Simulation summary

According to SevenNet-l3i5 (machine-learned potential), Cu3Pt in No. 225 has a formation energy per atom of -0.08 eV atom⁻¹. In the lab, Cu3Pt (Pm-3m) shows a formation enthalpy of -43.19 kJ/mol (powder, direct synthesis calorimetry).
At the PW91 level, TaCo2Cu in No. 156 (remark: doubtful: it includes the strain energy of another functional's geometry) shows a formation energy per atom of 0.27 eV atom⁻¹.